Simulation summary

Au3Li in Fmmm was studied in AM05, where its DOS near E_F (about ±0.4 eV) equals 0.238 states/eV per atom.

Within PBEsol, Si2ZrTiO8 in Cmm2 is found to have a computed bandgap energy of 1.83 eV.

Within PBEsol, AuAg3 in I4/mmm is found to have a DOS near E_F (about ±0.2 eV) of 0.263 states/eV per atom and an average Fermi velocity of 12.79 10⁵ m/s.

Within rMS-RPBEl, Ga3PSb2 in I-4m2 (at 0.5 GPa) is found to have a V/N of 26.0 Å^3/atom.

scheelite-type YVO4 in I41/a was studied in LDA, where its static k value equals 15.7. In the lab, YVO4 (I41/amd) shows a static permittivity of 9.9 (polycrystal, microwave dielectric measurement).

Ni5Sn in Cmmm was studied in r2SCAN, where its length of lattice vector a equals 3.674 Å, its b-axis lattice constant equals 10.74 Å, its unit-cell parameter c equals 3.624 Å, its ρ_calc equals 9.575 g/cm3, its mean nearest-neighbour (NN) spacing equals 2.489 Å and its mean interatomic distance between tin and its 12 nearest neighbouring atoms equals 2.599 Å.

Within HSE06, NiAlO3 in R-3 is found to have a computed bandgap energy of 0.00 eV.

Ag3TaSSe3 in R3m was studied in HSE06, where its computed E_g^dir equals 3.032 eV.